At the HSE06 level, the (11-20) face of InGaP2 (space group No. 156) (film thickness 4.0 Å) shows a calculated direct band gap of 2.738 eV. In the lab, bulk Ga0.5In0.5P (alloy, F-43m) shows a band gap of 1.85 eV (direct).
At the HSE06 level, the (0001) face of quartz (SiO2) (space group No. 154) (film thickness 7.3 Å) shows a calculated direct band gap of 5.389 eV. In experiments on bulk SiO2 (P42/mnm), the optical gap is 8.75 eV (single crystal, 290 K, optical absorption threshold).
At the HSE06@PBE level, vacancy-ordered double perovskite Cs2HfCl6 shows a calculated direct band gap of 5.743 eV. Experiment gives it an optical gap of 5.6 eV (powder, photoluminescence excitation maximum of the intrinsic 375 nm emission).
According to LDA, PbBrI (space group No. 160) has a calculated direct band gap of 2.201 eV.